Simulation summary

- NiCu (R-3m), fixed PtCu cell: LAK net spin moment 0.51 μB per atom
- WMo3Se2Te6 (P3m1), biaxially strained by -2.4% in the (0001) plane: r2SCAN+rVV10 m_e* 0.70 m₀
- Ga2NAs (F-43m): DFT-PBEsol DOS near E_F (about ±0.4 eV) 0.221 states/eV per atom
- Ge3As4 (P63/m): PET-OMAD-S (machine-learned potential) isotropic shear modulus μ (Hill approximation) 16.53 GPa, Young's modulus (Voigt–Reuss–Hill average) 43.19 GPa, elastic stiffness constant C11 53.91 GPa, elastic stiffness constant C12 26.84 GPa, elastic stiffness constant C13 27.17 GPa, elastic stiffness constant C33 66.58 GPa
- Y2AlSi2 (Immm), biaxially strained by +0.75% in the (001) plane: DFT-r2SCAN unit cell dimension a 4.106 angstrom, lattice parameter b 5.750 angstrom, lattice parameter c 8.711 angstrom, mass density 4.214 g/cc, mean nearest-neighbour (NN) spacing 2.698 angstrom, d_min(Si–first shell) 2.414 angstrom; vs experimental value: Y2AlSi2 (Immm): a = 4.05, b = 5.748, c = 8.663 Å (single crystal, single-crystal X-ray diffraction, on the paper's own axes)
- GdAuAl3 (I4mm): DFT-PBEsol volume per atom 19.4 Å^3/atom
- GaN (gallium nitride): GW (G0W0@LDA) calculated minimum direct band gap 2.934 eV; vs experimental value: band gap = 3.39 eV (2H, 300 K)
- NaLaS2 (R-3m), at 4.5 GPa: MACE-MPA-0 (machine-learned potential) isotropic shear modulus μ (Hill approximation) 29.26 GPa, Young's modulus (Voigt–Reuss–Hill average) 74.45 GPa, elastic stiffness constant C11 109.7 GPa, elastic stiffness constant C12 37.31 GPa, elastic stiffness constant C13 39.28 GPa, elastic stiffness constant C33 59.87 GPa
- Mn2Sb2Te5 (P-3m1), ferromagnetic configuration: HSEsol net spin moment 1.11 μB per atom
- PdNi (P-3m1), biaxially strained by -1% in the (0001) plane: revPBE net spin moment 0.49 μB per atom
- Ta2CrC3 (Immm): DFT-PBEsol calculated band gap 0.00 eV
- Cs2TiCl6 (Fm-3m): DFT-HSE06 calculated minimum direct band gap 3.630 eV